DFT results

* Ti6AuTe2 (P-62m): r²SCAN resistivity from phonons at 300 K (in the basal plane) 255.3 μΩ cm, resistivity from phonons at 300 K (along c) 24.21 μΩ cm, electron-phonon coupling constant λ 0.271, electrons' mean free path at 300 K 4.445 nm
* indium mononitride: GGA-PBEsol volume 15.4 Å³ per atom; vs measured: volume 15.39 Å³/atom (diffraction)
* BaO3 (Aea2, no. 41), pressurized to 10 GPa: HSE calculated smallest direct gap 5.096 eV
* Mg2Hg2TeSe3 (Cm): r²SCAN volume 29.4 Å³ per atom
* RbCsZnO2 (I4mm, no. 107): LDA formation energy -1.41 eV per atom
* Sr2PbS3 (P-3m1, no. 164): HSE calculated smallest direct gap 2.768 eV, hole mass (harmonic mean over directions) 0.493 m_e
* TiZn2Si (P4/mmm, no. 123): rSCAN formation energy -0.33 eV per atom
* TiNiSb (P6_3mc, no. 186): r²SCAN phonon-limited resistivity at 300 K 60.5 μΩ cm
* VMoIrAu (Pmmm, no. 47): PET-OMat-S (machine-learned potential) bulk modulus 237 GPa
* SrNb2Cu2 (I4/mmm, no. 139), fixed SrNb2Ir2 cell: GGA-PBEsol density of states within about 0.2 eV of the Fermi level 1.608 states/eV per atom
* silicon(IV) selenide (Pa-3, no. 205): GGA-PBEsol lowest optical phonon at the zone centre (negative if imaginary) 33.46 cm⁻¹
* Cs2NaAlBr6 (Fm-3m, no. 225): TM formation energy -1.73 eV per atom